DFT results

Task: estimate the HSE result for AgCNS (C2/c) (+4.5% shear strain between [100] and [010]).
Answer: computed band-gap energy 3.53 eV
Experimentally, AgCNS (C2/c) has a band gap of 3.4 eV (powder, nanostructure, diffuse reflectance).